LuRhO3 perovskite: theory against experiment

Formation energy
- calculated, r²SCAN+rVV10: -2.473 eV/atom
- calculated, DFT-HSE06: -2.321 eV/atom
- calculated, DFT-r2SCAN: -2.409 eV/atom
- lab: -1180 kJ/mol, or -2.45 eV per atom (formation enthalpy, at 298 K, by a solid-electrolyte electrochemical cell)

Band gap
- calculated, DFT-HSE06: 2.78 eV
- calculated, G0W0 with spin-orbit coupling: 2.28 eV
- calculated, r²SCAN+rVV10: 1.38 eV
- calculated, G0W0@r²SCAN, by G0W0, as the ionisation rates use it: 2.36 eV
- calculated, DFT-r2SCAN: 1.37 eV
- lab: 2.2 eV (perovskite, approximate)